{"formula": "Cu2WO5", "sg": "C2/m", "xc": "HSE", "calculated E_g [eV]": 3.3}
{"formula": "BaCa2Si3O9", "sg": "P-1", "xc": "HSE", "calculated E_g [eV]": 6.6}
{"formula": "AlCuGeTe4", "sg": "I-4", "xc": "r²SCAN", "calculated E_g [eV]": 0.4}
{"formula": "NbErN2", "sg": "P6_3/mmc", "xc": "HSE", "remark": "4f levels left out", "calculated E_g [eV]": 0.5}
{"formula": "CoCu2Sr2O2S2", "sg": "I4/mmm", "xc": "HSEsol", "calculated E_g [eV]": 2.7}
{"formula": "ordered BeTe0.5S0.5", "sg": "I-42d", "xc": "r²SCAN+rVV10", "calculated E_g [eV]": 2.6}
{"formula": "V2SnO6", "sg": "C2/m", "xc": "r²SCAN+U", "calculated E_g [eV]": 0.8}
{"formula": "Pb2TeS", "sg": "R-3m", "xc": "HSE", "calculated E_g [eV]": 1.0}
{"formula": "orthorhombic copper germanate", "xc": "r²SCAN+U+rVV10", "calculated E_g [eV]": 2.4, "measured": "optical gap = 3.5 eV (roughly, at an unstated temperature, from the absorption edge)"}
{"formula": "BaThTe4", "sg": "C2/m", "xc": "r²SCAN+rVV10", "calculated E_g [eV]": 0.0}
{"formula": "Co3Rb8O8", "sg": "C2/m", "xc": "r²SCAN", "calculated E_g [eV]": 0.6}
{"formula": "V2Lu2O7", "sg": "P-1", "xc": "r²SCAN+U", "calculated E_g [eV]": 0.7}